WNbS4 (P-6m2); MS2; calculated band gap 0.00 eV
TiAg (P4/nmm); DFT (PBEsol); mean atomic volume 16.4 Å3/atom; vs measured: TiAg (P4/mmm): volume 17.17 Å³/atom (diffraction)
Ta2NbN3 (P-6), under biaxial strain of -1% in the (0001) plane; SevenNet-l3i5 (machine-learned potential); mean atomic volume 11.5 Å3/atom
CuZnO2 (R3m); DFT (PBEsol); mean density of states in a window of roughly ±0.2 eV centred on EF 0.635 states/eV per atom; average band velocity magnitude at EF 2.385 10⁵ m/s
KBiZr2O6 (Amm2); DFT (PBEsol); hole eff. mass (directional harmonic avg.) 1.786 m_e
GaP (R-3m), under biaxial strain of +0.5% in the (11-20) plane; PBE+D4 (remark: doubtful); me* 0.27 m_e; vs measured: unstrained GaP (zincblende, F-43m): electron mass 0.35 m_e
NbMoCr2N2 (P4mm); PET-OMat-S (machine-learned potential); lowest optical phonon frequency at Γ (imaginary shown as negative) 128.7 cm-1
CdMgV2O7 (C2); r²SCANh; calculated band gap 3.87 eV
LiAuO2 (C2/c); DFT (PBE); calculated direct gap Eg,dir 1.398 eV
SnGe2C (P3m1); rev-vdW-DF2; mean density of states in a window of roughly ±0.2 eV centred on EF 0.442 states/eV per atom; average band velocity magnitude at EF 7.300 10⁵ m/s
SrAl2TiO6 (P4/mmm); rigid-ion Morse (force field); elastic constant C11 207.1 GPa; elastic constant C12 224.1 GPa; elastic constant C13 131.5 GPa; elastic constant C33 314.7 GPa; elastic constant C44 36.09 GPa
ordered Hf0.8Ti0.2N (C2/m), under +4.5% shear between [010] and [001]; DFT (PBEsol); mean density of states in a window of roughly ±0.2 eV centred on EF 0.348 states/eV per atom; E_strained − E_unstrained 14.87 meV atom⁻¹; tangential stress 9.656 GPa
EuPt4Ga4 (P6_3/mmc); PBE+U; mean atomic volume 19.1 Å3/atom
YScGaN3 (P3m1); DFT (r2SCAN); elastic constant C13 95.78 GPa; elastic constant C33 396.8 GPa; elastic constant C44 83.54 GPa; ν_VRH 0.323; vL (polycrystal) 7.224 km s⁻¹; vt (polycrystal) 3.693 km s⁻¹
ZrSnS2Se2 (Cm); PBE+D3(BJ); mean density of states in a window of roughly ±0.2 eV centred on EF 0.183 states/eV per atom
PbGeMo2Te6 (R3); LDA (VWN); magnetization M 0.39 Bohr magnetons per atom
SiC (P3m1), +2% uniaxial strain parallel to [0001]; DFT (PBEsol); mean lateral strain ε_lat -0.171 %
t-Se; DFT (PBE); mass per unit volume 4.528 g/cm³; mean nearest-neighbour distance 2.406 Å; lattice constant c 5.055 Å; average nearest-neighbor distance at the 2-coordinate Se site 2.406 Å; vs measured: density 4.79 g/cm³ (α, blue, hexagonal, 293 K), a = 4.368, c = 4.958 Å (trigonal chain structure, x-ray diffraction)
ordered Hg0.5Zn0.5S (P3m1), P3m1-ordered, unlike-pair fraction 25%; DFT (PBEsol); calculated band gap 0.22 eV
ordered Ge1.5Si1.5N4 (C2), -1% uniaxial strain parallel to [001]; DFT (PBEsol) (remark: doubtful); hole eff. mass (directional harmonic avg.) 1.341 m_e
SrMgSe2 (R-3m), under biaxial strain of -2.25% in the (0001) plane; DFT (PBEsol) (remark: without LO-TO splitting); highest phonon wavenumber at q = 0 (without LO–TO splitting) 263 cm-1
defect chalcopyrite HgGa2S4, under biaxial strain of +0.5% in the (001) plane; DFT (PBEsol); strain perpendicular to the (001) plane -0.568 %
WRhCd2 (Fm-3m); DFT (PBEsol); formation energy per atom 0.67 eV atom⁻¹
BeZnO2 (P3m1); DFT (r2SCAN); calculated band gap 2.68 eV